Within PBEsol, Pb2SnS2Te (space group Immm, #71) (-4.5% biaxial strain in the (001) plane) is found to have a cell volume per atom of 25.9 Å3/atom.
Within SevenNet-l3i5+D3(BJ) (machine-learned potential), TiSiO4 (space group P2, #3) is found to have a cell volume per atom of 15.3 Å3/atom.
Within PBE+D3(BJ), Mo3ReS5Se3 (space group P3m1, #156) (+3% uniaxial strain along [1-100]) is found to have a cell volume per atom of 18.5 Å3/atom.
Within PBE, L12 TiZn3 is found to have a cell volume per atom of 14.7 Å3/atom. Measurements on TiZn3 (Pm-3m) find a volume of 15.20 Å³/atom (diffraction).
Ca2ZrSnO6 (space group P4/mmm) (at 8 GPa) was studied in LDA, where its cell volume per atom equals 12.6 Å3/atom.
Within SevenNet-l3i5 (machine-learned potential), Pb3Sn2O7 (space group I4/mmm) (at 5 GPa) is found to have a cell volume per atom of 14.4 Å3/atom.
AgCrSSe (space group R3m, #160) was studied in PBE, where its cell volume per atom equals 18.8 Å3/atom.
Within PBEsol, Zn3InAlO6 (space group R3m, #160) (+1% uniaxial strain along [0001]) is found to have a cell volume per atom of 11.5 Å3/atom.